{"compound": "trigonal In₂Al₄P₅Sb", "space_group": "P3m1, no. 156", "method": "DFT-PBEsol", "remark": "without LO-TO splitting", "highest-frequency Γ mode without LO–TO splitting [cm⁻¹]": 448}
{"compound": "triclinic ordered Ba₁.₅Sr₀.₅HfSe₂S₂", "space_group": "P1, no. 1", "method": "DFT-PBEsol", "remark": "doubtful", "conduction-band effective mass [m_0]": 1.39}
{"compound": "monoclinic dimagnesium titanate", "space_group": "C2/m, no. 12", "system": "cell parameters taken from Mg₂ZrO₄", "method": "DFT (r2SCAN)", "average nearest-neighbour interatomic distance [Å]": 2.001, "mean bond length between the Ti site and its 6 nearest neighbours [Å]": 2.063}
{"compound": "tetragonal ordered CsK₀.₅Rb₀.₅Se", "space_group": "P-4m2, no. 115", "method": "hybrid DFT (HSE06)", "calculated band gap E_g [eV]": 2.58}
{"compound": "tetragonal ordered AuBr₀.₅I₀.₅", "space_group": "P4₂cm, no. 101", "method": "rVV10", "m_h* (harmonic average over directions) [m_0]": 0.586, "G_H [GPa]": 7.07, "Young's modulus (Voigt–Reuss–Hill average) [GPa]": 19.08, "c11 [GPa]": 28.61, "c12 [GPa]": 16.09}
{"compound": "triclinic NaGaGeSeS₃", "space_group": "P1, no. 1", "method": "PET-OMat-S+D3(BJ) (machine-learned potential)", "volume [Å3/atom]": 24.4}
{"compound": "Ca2MgPd2", "space_group": "C2/m", "method": "SOGGA", "average DOS within approximately ±0.4 eV of the Fermi level [states/eV per atom]": 0.419}
{"compound": "tetragonal ZrCuGe₂", "space_group": "P4/nmm, no. 129", "method": "MACE-MPA-0 (machine-learned potential)", "E_f [eV per atom]": -0.49}
{"compound": "trigonal ordered Hg₀.₁₂₅Zn₀.₈₇₅S₀.₇₅Te₀.₂₅", "space_group": "P3m1, no. 156", "method": "EV93", "remark": "doubtful", "average electronic part of the relative permittivity": 6.381, "directionally averaged long-wavelength refractive index": 2.526}
{"compound": "tetragonal barium sulphate", "space_group": "I4₁/amd, no. 141", "method": "DFT (LDA)", "remark": "without LO-TO splitting", "highest-frequency Γ mode without LO–TO splitting [cm⁻¹]": 1119, "lab value": "BaSO4 (Pnma): highest zone-centre phonon 1167 cm⁻¹ (Raman)"}
{"compound": "hexagonal Zr₃RuPd₂Al₃", "space_group": "P-62m, no. 189", "method": "DFT-PBEsol", "volume [Å3/atom]": 17.3}
{"compound": "monoclinic Cs₄AuCuAs₂", "space_group": "C2/m, no. 12", "method": "PET-MAD-S 1.6 (machine-learned potential)", "bulk elastic modulus [GPa]": 17}
{"compound": "Fe4Al3", "space_group": "I4/mmm", "system": "+4.5% uniaxial strain along [001]", "method": "DFT (r2SCAN)", "volume [Å3/atom]": 12.9}
{"compound": "Lu3ScC2Cl4", "space_group": "Pm", "method": "HSE06+D3(BJ)", "volume [Å3/atom]": 19.1}
{"compound": "orthorhombic ordered Ba₀.₅Ca₀.₅", "space_group": "Cmmm, no. 65", "method": "DFT (LDA)", "minimum optical phonon frequency ω_min at the Γ point (imaginary modes negative) [cm⁻¹]": 49.12}
{"compound": "orthorhombic Sc₃Bi₂Se", "space_group": "Immm, no. 71", "method": "hybrid DFT (HSE06)", "volume [Å3/atom]": 24.6}
{"compound": "LiYCl4", "space_group": "C2/m", "system": "-1% uniaxial strain along [010]", "method": "HSE06+D3", "volume [Å3/atom]": 25.7}
{"compound": "K2Li2TiSe4", "space_group": "C222", "system": "+2.25% shear strain between [100] and [001]", "method": "r2SCAN+D3(BJ)-ATM", "calculated band gap E_g [eV]": 2.01}
{"compound": "orthorhombic ordered Cd₀.₅Hg₀.₅S₀.₅Te₀.₅", "space_group": "Pmm2, no. 25", "system": "+1.6% (001) biaxial strain", "method": "DFT (r2SCAN)", "energy difference ΔE with respect to the unstrained lattice [meV per atom]": 1.887, "average of the two in-plane principal stresses (tension taken as positive) [GPa]": 0.619}
{"compound": "tetragonal PdNi₂Al", "space_group": "P4/mmm, no. 123", "system": "ε_[001] = -0.5%, uniaxial", "method": "PET-OMat-S (machine-learned potential)", "remark": "without LO-TO splitting", "highest-frequency Γ mode without LO–TO splitting [cm⁻¹]": 302}
{"compound": "orthorhombic ordered Mg₀.₅Cd₀.₂₅Zn₀.₂₅O", "space_group": "Pmmm, no. 47", "method": "r2SCAN+rVV10", "minimum optical phonon frequency ω_min at the Γ point (imaginary modes negative) [cm⁻¹]": 128.4}
{"compound": "monoclinic Sc₂InYN₄", "space_group": "C2/m, no. 12", "method": "PET-OMAD-S+D3(BJ) (machine-learned potential)", "volume [Å3/atom]": 12.0}
{"compound": "hexagonal VNb₄N₅", "space_group": "P-6m2, no. 187", "method": "hybrid DFT (HSE06)", "E_f [eV per atom]": -1.25}
{"compound": "cubic gallium orthovanadate", "space_group": "F-43m, no. 216", "method": "r2SCANh", "calculated band gap E_g [eV]": 4.89}